First-principles data

crystal	symmetry	case	theory	remark	computed VBM–CBM gap [eV]	experiment
MnZrBa<sub>2</sub>O<sub>6</sub>	P4/mmm, tetragonal	-	BLYP	not the ground state	0.00	-
InAl2N3	Cm	+1% biaxial strain in the (010) plane	PBE0@PBE	-	3.31	-
GaSc<sub>3</sub>O<sub>6</sub>	R3, rhombohedral	+1.5% isotropic strain within the (11-20) plane	DFT-PBEsol	-	4.16	-
FeSi<sub>2</sub>	Fmmm, orthorhombic	cell parameters taken from FeGe<sub>2</sub>	RPBE	-	0.00	unstrained FeSi2 (orthorhombic β, Cmce): band gap = 0.85 eV (298 K, direct)
SiO2	Fd-3m	-	PBEsol+D3(BJ)	-	5.46	SiO2 (phase not stated): band gap = 9.0 eV (indirect)
ReW<sub>2</sub>O<sub>9</sub>	Cmmm, orthorhombic	-	AM05	-	0.00	-
cubic perovskite CaCsBr<sub>3</sub>	Pm-3m, cubic	-	DFT-HSE06	-	5.49	-
HfGe	F-43m, cubic	-	MS2	doubtful: the gap is so narrow that the bands may be crossed or inverted	0.14	HfGe (Pnma): band gap = 0 eV (metallic, no gap)
ordered In<sub>0.875</sub>Ga<sub>0.125</sub>As	Pmm2, orthorhombic	-	DFT-PBE	-	0.00	-
Ni<sub>10</sub>HfCa	P6/mmm, hexagonal	-	DFT-PBEsol	-	0.00	-
W3MoO12	P4/mmm	-2% biaxial strain in the (110) plane	DFT-PBE	-	0.19	-
ordered Al<sub>0.25</sub>Ga<sub>0.75</sub>N	Cc, monoclinic	-	GLLB-SC	-	3.95	Al0.25Ga0.75N (alloy, P63mc): band gap = 3.95 eV (film, 106 nm, 300 K, spectroscopic ellipsometry)
ZrSnBa<sub>2</sub>O<sub>6</sub>	P4/mmm, tetragonal	-	vdW-DF	-	3.27	BaZr0.5Sn0.5O3 (alloy, Pm-3m): band gap = 4.2 eV (UV-vis diffuse reflectance at room temperature)
AlInO<sub>3</sub>	R3m, rhombohedral	-2.25% biaxial strain in (10-10), no Poisson relaxation	DFT-PBEsol	-	2.32	-
TaO2H	P4/mmm	on the lattice of TaO2F	HSE06@PBE	-	2.93	-
AlGa<sub>2</sub>InO<sub>6</sub>	R3, rhombohedral	-2% axial strain in the [0001] direction	DFT-PBE	-	2.51	-
Nb<sub>2</sub>Ta<sub>2</sub>Si<sub>3</sub>Ge	Pm, monoclinic	-1.5% isotropic strain within the (001) plane	DFT (LDA)	-	0.00	-
wurtzite AlSb	-	-	RPBE	-	0.97	AlSb (phase not stated): band gap = 1.6 eV (indirect, conduction minimum near X)
tetragonal KHF<sub>2</sub>	-	-	DFT-r2SCAN	-	7.95	-
Ge<sub>2</sub>Y<sub>2</sub>Te<sub>5</sub>	P-3m1, trigonal	-	HSE06@PBE	-	1.31	-
ordered Mg<sub>0.5</sub>Zn<sub>0.5</sub>O	Pmma, orthorhombic	-	HSE06@PBE	-	3.28	Mg0.5Zn0.5O (alloy): band gap = 4.5 eV (film, metastable solid solution)
Co<sub>2</sub>Ti<sub>2</sub>GeSi	P-6, hexagonal	-1.5% axial strain in the [0001] direction	DFT-PBEsol	-	0.00	-
ordered NbAs<sub>0.5</sub>P<sub>0.5</sub>	Imm2, orthorhombic	-2.25% biaxial strain in (001), no Poisson relaxation	DFT (LDA)	-	0.00	-
GaInAsSb	P3m1, trigonal	-	HSEsol	-	0.00	-